Within Stillinger-Weber (force field), CdHg4S5 in I-4m2 is found to have a G_Hill of 27.25 GPa, an aggregate Young's modulus Y (VRH) of 71.99 GPa, an elastic modulus C11 of 106.4 GPa, an elastic modulus C12 of 40.91 GPa, an elastic modulus C13 of 53.16 GPa and an elastic modulus C33 of 95.53 GPa.

Cu5Ca in P6/mmm was studied in CHGNet 0.3.0 (machine-learned potential), where its G_Hill equals 31.58 GPa, its aggregate Young's modulus Y (VRH) equals 84.38 GPa, its elastic modulus C11 equals 123.8 GPa, its elastic modulus C12 equals 62.06 GPa, its elastic modulus C13 equals 65.52 GPa and its elastic modulus C33 equals 140.4 GPa.

Mg2Ba2Li2O5 in P-3m1 was studied in MACE-MPA-0 (machine-learned potential), where its G_Hill equals 32.36 GPa, its aggregate Young's modulus Y (VRH) equals 86.25 GPa, its elastic modulus C11 equals 109.3 GPa, its elastic modulus C12 equals 80.90 GPa, its elastic modulus C13 equals 55.21 GPa and its elastic modulus C33 equals 178.4 GPa.

ordered Sn0.25Si0.75O2 in C2 was studied in rigid-ion Morse (force field), where its G_Hill equals 21.68 GPa, its aggregate Young's modulus Y (VRH) equals 37.70 GPa, its Voigt-Reuss-Hill Poisson ratio ν_VRH equals -0.131, its longitudinal acoustic velocity (polycrystalline average) equals 3.541 km/s, its polycrystalline shear wave velocity equals 2.645 km/s and its ΘD (elastic) equals 344.9 K.

Al5InP6 in P31m was studied in PET-OMAD-S (machine-learned potential), where its G_Hill equals 38.48 GPa, its aggregate Young's modulus Y (VRH) equals 99.32 GPa, its elastic modulus C11 equals 133.8 GPa, its elastic modulus C12 equals 58.23 GPa, its elastic modulus C13 equals 42.77 GPa and its elastic modulus C33 equals 156.4 GPa.

Within PET-OMat-S (machine-learned potential), Cu (copper) is found to have a G_Hill of 48.93 GPa, an aggregate Young's modulus Y (VRH) of 132.0 GPa, an elastic modulus C11 of 177.9 GPa, an elastic modulus C12 of 128.9 GPa, an elastic modulus C44 of 77.52 GPa and a Voigt-Reuss-Hill Poisson ratio ν_VRH of 0.349. Experiment gives it a shear modulus of 47 GPa (298 K), a Young's modulus of 129.8 GPa (298 K, OFHC grade), a C11 of 170 GPa (fcc), a C12 of 121 GPa (fcc, single crystal), a C44 of 75 GPa (cubic, single crystal, 298 K) and a Poisson's ratio of 0.35 (298 K).

MgCoO2 in Pmn21 was studied in MACE-MPA-0 (machine-learned potential) (remark: not the ground state), where its G_Hill equals 40.01 GPa, its aggregate Young's modulus Y (VRH) equals 106.9 GPa and its highest phonon frequency at q = 0 for the cell used in the calculation equals 547.1 cm-1.

2H-gallium phosphide was studied in PET-MAD-S 1.6 (machine-learned potential), where its G_Hill equals 50.42 GPa, its aggregate Young's modulus Y (VRH) equals 124.9 GPa, its elastic modulus C11 equals 152.9 GPa, its elastic modulus C12 equals 51.06 GPa, its elastic modulus C13 equals 32.46 GPa and its elastic modulus C33 equals 179.2 GPa. In the lab, GaP (F-43m) shows a shear modulus of 55.3 GPa (isotropic average of measured elastic constants) and a Young's modulus of 142 GPa.